Simulation summary

r²SCAN gives orthorhombic CdCu2GeTe2Se2 [#42] a V/N of 25.8 Å³ per atom.
rMS-RPBEl gives tetragonal PdPt3 [#139] (under biaxial strain of +1.5% in the (001) plane) a density of states N(E) averaged over approximately EF ± 0.2 eV of 1.693 states/eV per atom, a mean Fermi speed of 3.139 10⁵ m/s, a ΔE vs. the undeformed cell of 3.726 meV per atom and an avg. in-plane stress (+ = tension) of 2.671 GPa.
In the lab, FeSn (hexagonal kagome (CoSn type), P6/mmm) shows an ordered moment of 1.85 μB (for Fe, 100 K). r²SCAN predicts that orthorhombic iron monostannide (FeSn) [#65] has a density of states N(E) averaged over approximately EF ± 0.4 eV of 0.513 states/eV per atom, a spin polarization near the Fermi level of -14.05 % and a max. atomic spin moment ms of 2.611 μB.
optPBE-vdW gives rhombohedral In2GaLaO6 [#148] a CBM effective mass of 0.35 m0.